Calculated properties

SnGe2O6 (space group C2/c), (001) surface, 8.0 Å film; PBE+D3(BJ); computed VBM–CBM gap 0.98 eV
InI (space group Cmcm), (010) surface, 6.2 Å film; PBE0@PBE; computed VBM–CBM gap 3.26 eV
Hf2O9Sr3Zr (space group Cmmm); RPBE; computed VBM–CBM gap 3.50 eV
rutile-type O2Si(001), thickness t = 5.4 Å; HSE06@PBE; computed VBM–CBM gap 6.26 eV; vs experiment: bulk O2Si (P42/mnm): optical gap 8.75 eV (single crystal, 290 K, optical absorption threshold)
fluorite MgF2 (space group Fm-3m); HSE06@PBE; computed VBM–CBM gap 8.39 eV; vs experiment: MgF2 (P42/mnm): band gap 12.2 eV
ScIn2AlN4 (space group Cm), (010) surface, 6.8 Å film; PBEsol; computed VBM–CBM gap 1.40 eV
Hf2PbSi (space group Pmn21); HSE06 (remark: doubtful: the step to a band edge, which was taken from another method's bands, may not hold here); computed VBM–CBM gap 0.00 eV
O3Sc2(0001) (space group P-3m1), thickness t = 11.1 Å; HSE06; computed VBM–CBM gap 5.65 eV; vs experiment: bulk O3Sc2 (Ia-3): band gap 5.7 eV
AlAs2Ga3P2 (space group Cm); PBEsol; computed VBM–CBM gap 1.21 eV
Cd2Mg3O5(010) (space group Immm), thickness t = 8.9 Å; HSE06@PBE; computed VBM–CBM gap 3.10 eV
hexagonal TeZn(11-20) (space group P6_3mc), thickness t = 6.4 Å; PBEsol; computed VBM–CBM gap 1.92 eV; vs experiment: TeZn (P63mc): optical gap 3.13 eV (nanostructure, 1.5 nm, (11-20) face, UV-Vis absorption)
YInN2 (space group I41/amd), (001) surface, 4.6 Å film; HSE06 (remark: doubtful: the step to a band edge, which was taken from another method's bands, may not hold here); computed VBM–CBM gap 0.35 eV
Sb4Se3Te3(010) (space group C2/m), thickness t = 4.2 Å; PBE; computed VBM–CBM gap 1.51 eV; vs experiment: bulk Sb2Se1.5Te1.5 (alloy): optical gap 0.09 eV (optical properties)
MgCdZnTe3 (space group P3m1), (11-20) surface, 6.8 Å film; PBE0@PBE; computed VBM–CBM gap 3.25 eV
O3Y2 (space group R-3c); PBE0@PBE; computed VBM–CBM gap 6.87 eV; vs experiment: O3Y2 (Ia-3): band gap 5.6 eV (approximate value)
CdS4Zn3 (space group P-43m); B3LYP; computed VBM–CBM gap 3.42 eV; vs experiment: Cd0.25Zn0.75S (alloy, P63mc): band gap 3.2 eV (film, optical absorption)
Mo3S4SeTe (space group Cm), isolated sheet, 1 monolayer; r2SCAN+D3(BJ); computed VBM–CBM gap 1.64 eV
Ge2Si3Sn(010) (space group Imm2), hydrogen-terminated film, 8.1 Å thick; HSE06@PBE; computed VBM–CBM gap 1.53 eV
SnSi (space group F-43m); SCAN; computed VBM–CBM gap 0.73 eV
InGaAlN3 (space group P21); PBE+D3; computed VBM–CBM gap 1.86 eV
rock-salt BaO (space group Fm-3m); HSEsol; computed VBM–CBM gap 3.14 eV; vs experiment: band gap 4.2 eV (single crystal)
Pb, film with its surfaces parallel to the (0001) planes, approximately 15 Å thick, with Ge on the outermost Pb sites; PW91; computed VBM–CBM gap 0.00 eV
NiPt, film with its surfaces parallel to the (100) planes, around 9 Å thick, {111} surface in the parent cubic setting, substitutional Cu on the outermost Pt sites; r2SCAN; computed VBM–CBM gap 0.00 eV
MoSeTe (space group P6_3mc), isolated sheet, 1 monolayer; rSCAN; computed VBM–CBM gap 1.45 eV